First-principles data

According to SevenNet-0 (machine-learned potential), FeSn3Ti2 in Cmmm, No. 65 (remark: not the ground state) has a lowest optical-branch frequency at the BZ center (negative for an imaginary mode) of -43.50 1/cm.

According to DFT (LDA), CdIrNiZr in F-43m, No. 216 has a lowest optical-branch frequency at the BZ center (negative for an imaginary mode) of 132.8 1/cm.

According to HISS, FeI4Li in I-4, No. 82 (remark: not the ground state) has a total magnetic moment per atom of 0.83 μB per atom.

According to DFT-PBEsol, AsCd2Sb3Si2 in C2, No. 5 has a ΔEf of 0.05 eV/atom.

According to DFT-PBEsol, NbRuCu in I4mm has a mean density of states in a window of roughly ±0.2 eV centred on EF of 0.717 states/eV per atom, a mean carrier speed at the Fermi energy of 2.081 10⁵ m/s, a G_Hill of 61.03 GPa, a Young's modulus (Voigt–Reuss–Hill average) of 167.7 GPa, an elastic modulus C11 of 261.6 GPa and an elastic modulus C12 of 238.0 GPa.

At the DFT-r2SCAN level, Heusler Co2GaMn in Fm-3m, No. 225 (+3% uniaxial strain along [111]) shows a lowest optical-branch frequency at the BZ center (negative for an imaginary mode) of 201.5 1/cm.

According to DFT-HSE06, Na2PtO2 in P-3m1 (remark: doubtful: it includes the strain energy of another functional's geometry) has a ΔEf of -0.53 eV/atom.

According to PET-OMAD-S (machine-learned potential), spinel GeMg2O4 (+1.5% uniaxial strain along [001]) has a V/N of 10.2 Å³ per atom. In experiments on unstrained GeMg2O4 (Fd-3m), the volume is 10.01 Å³/atom (diffraction).

At the HSE06+D3 level, γ-GaSe in R3m, No. 160 (-0.8% uniaxial strain along [11-20]) shows a calculated smallest direct gap of 1.983 eV, an elastic strain energy of 0.530 meV/atom and a σ (uniaxial, tension positive) of -0.826 GPa. Experimentally, unstrained GaSe (R3m) has a band gap of 2.0 eV.

At the DFT (LDA) level, Al3B2P5 in Imm2 shows a V/N of 16.1 Å³ per atom.

At the DFT-PBEsol level, AgPdSc in Cmcm, No. 63 (+4.5% shear strain between [010] and [100]) shows a mean density of states in a window of roughly ±0.2 eV centred on EF of 0.479 states/eV per atom, an elastic strain energy of 6.824 meV/atom and a shear stress τ of 2.889 GPa.

At the DFT-r2SCAN level, CuInPtSc in F-43m, No. 216 (on the lattice of ScPtPdIn) (remark: without LO-TO splitting) shows a highest phonon wavenumber at q = 0 (without LO–TO splitting) of 213 1/cm.

According to DFT-r2SCAN, BiCo4In4Sb3 in P-43m, No. 215 (-1% uniaxial strain along [110]) (remark: without LO-TO splitting) has a highest phonon wavenumber at q = 0 (without LO–TO splitting) of 197 1/cm.

At the HISS level, stannite-type Cu2HgSe4Sn (+1.5% uniaxial strain along [110]) shows a V/N of 24.7 Å³ per atom. In experiments on unstrained Cu2HgSe4Sn (I-42m), the volume is 24.25 Å³/atom (diffraction).

According to SevenNet-0 (machine-learned potential), CaGeP2O8 in C2/m has a V/N of 12.0 Å³ per atom. Experimentally, CaGeP2O8 (C2/c) has a volume of 11.48 Å³/atom (293 K, diffraction).

According to DFT-HSE06, As2Cd in Pna21, No. 33 has a calculated Eg of 1.61 eV. Measurements on As2Cd (I4122) find a band gap of 1.0 eV (298 K).

According to DFT-r2SCAN, HfNb3Zn4 in I4/mmm has a density of 9.156 g cm⁻³, an average distance from each atom to its closest neighbor of 2.832 angstrom, a lattice parameter a of 5.750 angstrom, a cell length c of 7.885 angstrom and a ⟨dNN⟩ (Nb site, 12-fold coordination) of 2.846 angstrom.

At the DFT (LDA) level, YSc2In3N6 in P3m1 (remark: doubtful: it includes the strain energy of another functional's geometry) shows a ΔEf of -1.08 eV/atom.

According to DFT-PBEsol, O4RhW in Cmmm, No. 65 has a ΔEf of -1.56 eV/atom.

According to mTASK, CsKRb2S2 in P-4m2, No. 115 (+3.6% uniaxial strain along [100]) has a calculated smallest direct gap of 5.802 eV.

According to DFT-HSE06, NiPdAu2Sb8 in I4/mmm has a lowest optical-branch frequency at the BZ center (negative for an imaginary mode) of 52.60 1/cm.

At the PBEsol+DMFT level, LiTe2V in P63/mmc, No. 194 (on the lattice of LiNbTe2) shows a calculated Eg of 0.00 eV.

At the DFT-PBEsol level, Al2CuPt4Zn in Cmmm, No. 65 shows a V/N of 13.8 Å³ per atom.

According to MACE-MPA-0 (machine-learned potential), AsO6SbSc2 in R3m, No. 160 has a ΔEf of -2.54 eV/atom.